Simulation summary

Compound & Symmetry & Case & experiment & Functional & Remark & Result \\
\hline
PbAgOBr & P4/nmm & 3 GPa & - & DD-RSH-CAM & - & calculated smallest direct gap 2.132 eV \\
IrBO$_3$ & R$\bar{3}$c & - & - & r2SCAN & - & formation energy -1.62 eV per atom \\
SrTaNO2 & Pmc21 & +1% uniaxial strain along [010] & - & r2SCAN & - & volume 13.4 Å³ per atom \\
PtIrGe$_2$Si$_2$ & R$\bar{3}$m & lattice fixed to that of IrNiGe$_2$Si$_2$ & - & r2SCAN & - & mean distance to the nearest neighbour 2.451 Å; mean distance from the Pt site to its 8 nearest neighbours 2.463 Å \\
Al$_2$PbO$_4$ & P2$_1$/m & - & - & HSE06 & - & calculated band gap 3.92 eV \\
Au$_2$Pt$_3$Ti & Cmmm & - & - & PBEsol+DMFT & - & largest lasting moment of a d shell in the paramagnet 0.091 μB; largest instantaneous moment of a d shell 1.559 μB; mass enhancement of the quasiparticles 1.054 \\
Cu6SiO8 & Fm-3m & at 6 GPa & - & MACE-MPA-0 (machine-learned potential) & - & volume 12.0 Å³ per atom \\
AuAg$_3$Ti$_3$ & Amm2 & - & - & r2SCAN & - & density of states within about 0.4 eV of the Fermi level 0.521 states/eV per atom; spin polarisation near the Fermi level 8.87 %; largest spin moment on one atom 0.616 μB \\
Y2Cu2Te & P-6m2 & - & - & r2SCAN & - & density of states within about 0.2 eV of the Fermi level 0.591 states/eV per atom \\
YZnPSe & R-3m & - & - & r²SCAN+D3(BJ) & - & formation energy -1.28 eV per atom \\
Cu$_4$Ti$_3$ & I4/mmm & biaxially strained by -2.4% in the (001) plane & unstrained Cu4Ti3 (I4/mmm): volume 13.86 Å³/atom (diffraction) & PBEsol & - & volume 13.1 Å³ per atom \\
Sr3RuFe2O9 & P-3m1 & +0.5% biaxial strain in the (11-20) plane & - & PET-OMat-S (machine-learned potential) & - & volume 12.5 Å³ per atom \\
NiCoSe$_3$ & R$\bar{3}$ & - & - & PBEsol & - & volume 16.3 Å³ per atom \\
C20Br14N4 & P-1 & at 3 GPa & - & r²SCAN+D3(BJ) & - & volume 16.6 Å³ per atom \\
HfTaNbWSi2 & Cm & - & - & r2SCAN & - & density of states within about 0.4 eV of the Fermi level 0.586 states/eV per atom \\
SnPtY & F$\bar{4}$3m & - & - & LDA & - & volume 23.0 Å³ per atom \\
BaLi$_2$SiO$_4$ & I$\bar{4}$2m & biaxially strained by -1% in the (100) plane & - & HSE06 & - & calculated band gap 6.46 eV \\
Ga5P3As2 & C2 & - & - & PBEsol & - & electron effective mass 0.08 electron masses \\
CaPd4O8 & R-3m & on the lattice of BaPd4O8 & - & LDA & - & density of states within about 0.4 eV of the Fermi level 0.721 states/eV per atom \\
ZnPbMg$_2$Te$_4$ & Pm & uniaxial strain ε = +0.5% along [100] & - & evGW0@r²SCAN & - & calculated band gap 1.42 eV \\
Ni$_2$PtCoSi$_4$ & Amm2 & Amm2 atomic arrangement with 50% mixed pairs & - & LDA & - & density of states within about 0.4 eV of the Fermi level 0.377 states/eV per atom \\
Ga$_2$Cr & P6/mmm & - & - & LDA & - & spin polarisation near the Fermi level 35.42 % \\
Al$_4$Ni$_5$Ge & P4/mmm & - & - & PBEsol & - & density of states within about 0.2 eV of the Fermi level 0.399 states/eV per atom \\
CdSe & Fm-3m & +1.5% uniaxial strain along [001] & unstrained CdSe (P63mc): volume 28.05 Å³/atom (diffraction) & MS2 & - & volume 22.9 Å³ per atom \\
Zn$_3$Pt & I4/mmm & - & - & vdW-DF-cx & - & calculated band gap 0.00 eV \\
AlZnSbSe & R3m & - & - & WC & doubtful: the gap is so narrow that the bands may be inverted & electron effective mass 0.08 electron masses \\
CsKSF6 & P312 & - & - & PBEsol & - & onset of strong absorption (10 per μm) 4.058 eV; reflectance at 589 nm 6.402 %; refractive index at 589 nm 1.677; extinction coefficient at 589 nm 0.000; refractive index at 193 nm 1.965; extinction coefficient at 193 nm 0.214 \\
C$_6$H$_8$Te$_4$ & P1 & 4 GPa & - & r²SCAN+D3(BJ) & - & calculated band gap 0.57 eV \\
Cu3Se2 & R32 & - & Cu3Se2 (umangite, tetragonal, P-421m): density 6.604 g/cm³ (298 K, natural mineral) & r2SCAN & - & density 6.888 g/cm³; mean distance to the nearest neighbour 2.458 Å; lattice constant a 6.262 Å; lattice constant c 7.425 Å; mean distance from the Cu site to its 8 nearest neighbours 2.571 Å \\
Ga$_3$NAs$_2$ & I$\bar{4}$m2 & biaxially strained by +0.8% in the (001) plane & - & r2SCAN & - & strain normal to the (001) plane -0.762 % \\
NbPbF$_6$ & Fm$\bar{3}$m & - & - & PBEsol & doubtful: the average over energy may be far from the value at the Fermi level itself, and can even change the other way & density of states within about 0.2 eV of the Fermi level 1.839 states/eV per atom \\
MnSrGe & P4/nmm & - & ordered moment 3.29 μB (for Mn, at a low temperature, by neutron diffraction) & HSE06 & - & density of states within about 0.2 eV of the Fermi level 0.359 states/eV per atom; spin polarisation near the Fermi level 10.62 %; largest spin moment on one atom 3.941 μB \\